Calculated properties

When Sr3MoO6 [C2/m] (-2.25% uniaxial strain along [010]) is calculated with PET-MAD-S 1.6 (machine-learned potential), the volume is 14.6 Å³/atom. We ran PET-OMAD-S (machine-learned potential) on SrLaAgSe3 [C2/m] (+1.5% biaxial strain parallel to (010)) and found that its volume is 27.7 Å³/atom. When HfGeSi2O8 [I-4m2] is calculated with vdW-DF2, the volume is 11.0 Å³/atom. We ran DFT-LDA on PbHgSe2 [Amm2] (at 4 GPa) and found that its volume is 22.9 Å³/atom. We ran DFT-LDA on Cd2NiC10N4O8H14Cl4 [P-1] and found that its volume is 11.1 Å³/atom. When Sr2Pd4ZnGe3 [P-4m2] is calculated with DFT (PBEsol), the volume is 19.2 Å³/atom. When LiSnCl3 [Pm] is calculated with SCAN, the volume is 27.6 Å³/atom. When ordered Hf0.5Zr0.25Ti0.25Se2 [C2/m] is calculated with rev-vdW-DF2, the volume is 24.9 Å³/atom. We ran r²SCAN+D3(BJ) on ZrTeSe4 [C2/m] (-1.5% biaxial strain parallel to (100)) and found that its volume is 26.2 Å³/atom. When RuPd3Ge2Si2 [P4mm] (-0.75% biaxial strain parallel to (001)) is calculated with DFT (PBEsol), the volume is 14.3 Å³/atom. When Sc5Bi [Cmmm] is calculated with PET-MAD-S 1.6 (machine-learned potential), the volume is 24.2 Å³/atom. When Ni2AuIn2 [P3m1] (at 4 GPa) is calculated with SevenNet-0 (machine-learned potential), the volume is 16.8 Å³/atom. When Ti2W7 [P-3m1] (+2.4% strain applied along the [1-100] axis) is calculated with DFT (r2SCAN), the volume is 16.0 Å³/atom. When BaLuCuAlO5 [P4mm] is calculated with DFT (PBEsol), the volume is 12.1 Å³/atom. When PtGe6S2Se5 [C2/m] is calculated with DFT (PBEsol), the volume is 20.7 Å³/atom. When C10H4Cl2N4Te4 [P2_1/c] is calculated with HSE06+D3, the volume is 16.4 Å³/atom. We ran DFT (r2SCAN) on InB6As7 [R3] and found that its volume is 15.4 Å³/atom. When Li3AcAs2 [P-3m1] is calculated with hybrid DFT (HSE06), the volume is 20.3 Å³/atom. We ran PET-OMat-S (machine-learned potential) on Sc5Co4In [P4/mmm] and found that its volume is 16.8 Å³/atom. When TiRh2Ga [Fm-3m] is calculated with DFT (r2SCAN), the volume is 14.1 Å³/atom. When C5H5Br3GaN [P2_1/c] is calculated with HSE06+D3(BJ), the volume is 16.1 Å³/atom. When it is measured, the volume is 16.45 Å³/atom (123 K, diffraction). When CrPd5Te [P4/mmm] (at 8 GPa) is calculated with DFT (r2SCAN), the volume is 16.1 Å³/atom. We ran DFT-LDA on PdCu [R-3m] (at 3 GPa) and found that its volume is 12.5 Å³/atom. In experiments on PdCu (Pm-3m) at ambient pressure, the volume is 13.34 Å³/atom (diffraction). When SrMg4Ge3 [P4/mmm] is calculated with MACE-MPA-0 (machine-learned potential), the volume is 22.9 Å³/atom. When C3H9ISn [P2_1/m] (at 4.5 GPa) is calculated with DFT-LDA, the volume is 9.5 Å³/atom. When MgTiO3 (magnesium titanate) [R-3] (R-3 ordering, 62% unlike pairs) is calculated with DFT (r2SCAN), the volume is 10.4 Å³/atom. We ran SevenNet-l3i5 (machine-learned potential) on Mg2TiSiN4 [Pmc2_1] and found that its volume is 11.7 Å³/atom. When MoNi3 [Pmmn] (+2.4% biaxial strain in the (010) plane) is calculated with EAM (force field) (remark: doubtful: it relaxed to a cell whose proportions differ from the given one's by over 8%), the volume is 12.4 Å³/atom. Experiment gives unstrained MoNi3 (Pmmn) a volume of 11.90 Å³/atom (diffraction). When Li4HF3 [Pm-3m] is calculated with PET-MAD-S 1.6+D3(BJ) (machine-learned potential), the volume is 7.8 Å³/atom. When Sn4Ge2Se3Te3 [P2/m] (+1% biaxial strain parallel to (001)) is calculated with DFT (r2SCAN), the volume is 28.1 Å³/atom. We ran rev-vdW-DF2 on BaGe2P2 [R-3m] and found that its volume is 23.7 Å³/atom. Measurements on BaGe2P2 (P42mc) find a volume of 24.66 Å³/atom (diffraction). When Cd3GeO4 [P1] is calculated with SevenNet-0 (machine-learned potential), the volume is 17.3 Å³/atom.